{"compound": "VCo", "space_group": "Pm-3m", "method": "PBEsol", "electronic density of states near the Fermi level (within about 0.2 eV) [states/eV per atom]": 1.071, "mean Fermi velocity ⟨v_F⟩ [10⁵ m/s]": 2.621, "spin polarisation near the Fermi level [%]": 68.35, "maximum spin magnetic moment on a single atom [μB]": 1.184, "spin-orbit-induced magnetic anisotropy energy (positive for an easy axis) [meV/atom]": 0.000, "MAE density (easy axis if positive) [MJ/m³]": 0.000}
{"compound": "Mg2ZrCu4Ge", "space_group": "P4/mmm", "method": "PBEsol", "cell volume per atom [A^3/atom]": 15}
{"compound": "orthorhombic Bi2GeO5", "space_group": "Cmc2_1", "system": "(001)-plane biaxial strain: +1.5%", "measured": "unstrained Bi2GeO5 (Cmc21): volume = 14.46 Å³/atom (diffraction)", "method": "r2SCAN", "cell volume per atom [A^3/atom]": 15}
{"compound": "tetragonal Ga3Ag4CdSr2", "space_group": "P-4m2", "method": "PBEsol", "ΔH_f [eV/atom]": -0.3}
{"compound": "cubic SnCoMnTi", "space_group": "F-43m", "method": "PBEsol", "ΔH_f [eV/atom]": -0.3}
{"compound": "tetragonal Au2Pd9Nb", "space_group": "I4/mmm", "method": "r2SCAN", "electronic density of states near the Fermi level (within about 0.4 eV) [states/eV per atom]": 0.841}
{"compound": "hexagonal In3PtRh2Y3", "space_group": "P-62m", "method": "r2SCAN", "ρ [g/cc]": 8.728, "mean nearest-neighbour distance [angstrom]": 2.864, "unit-cell edge length a [angstrom]": 7.527, "unit-cell parameter c [angstrom]": 3.924, "mean Pt-site bond distance (CN = 6) [angstrom]": 2.774}
{"compound": "rhombohedral IrPbF6", "space_group": "R-3", "method": "SevenNet-l3i5 (machine-learned potential)", "remark": "doubtful: it relaxed to a cell whose proportions differ from the given one's by over 8%", "modulus of rigidity (Hill average) [GPa]": 8.77, "Hill Young's modulus E_H [GPa]": 21.43, "elastic stiffness c11 [GPa]": 21.89, "elastic stiffness c12 [GPa]": 0.39, "elastic stiffness c13 [GPa]": 13.51, "elastic stiffness c33 [GPa]": 34.39}
{"compound": "monoclinic TiTe3", "space_group": "P2_1/m", "system": "-1.5% axial strain in the [100] direction", "method": "rev-vdW-DF2", "cell volume per atom [A^3/atom]": 27}
{"compound": "monoclinic Ge4Sn2Te3Se3", "space_group": "C2/m", "method": "PET-OMat-S (machine-learned potential)", "remark": "without LO-TO splitting", "highest phonon wavenumber at q = 0 (without LO–TO splitting) [cm⁻¹]": 162}
{"compound": "tetragonal ordered SrZn2Ge0.5Si1.5", "space_group": "P-4m2", "system": "(001)-plane biaxial strain: +2%", "method": "PET-MAD-S 1.6 (machine-learned potential)", "strain energy per atom [meV/atom]": 5.558, "mean in-plane stress σ_∥ (positive = tensile) [GPa]": 2.241}
{"compound": "rhombohedral ordered AuAl0.5Ga0.5O2", "space_group": "R-3m", "method": "LDA", "cell volume per atom [A^3/atom]": 11}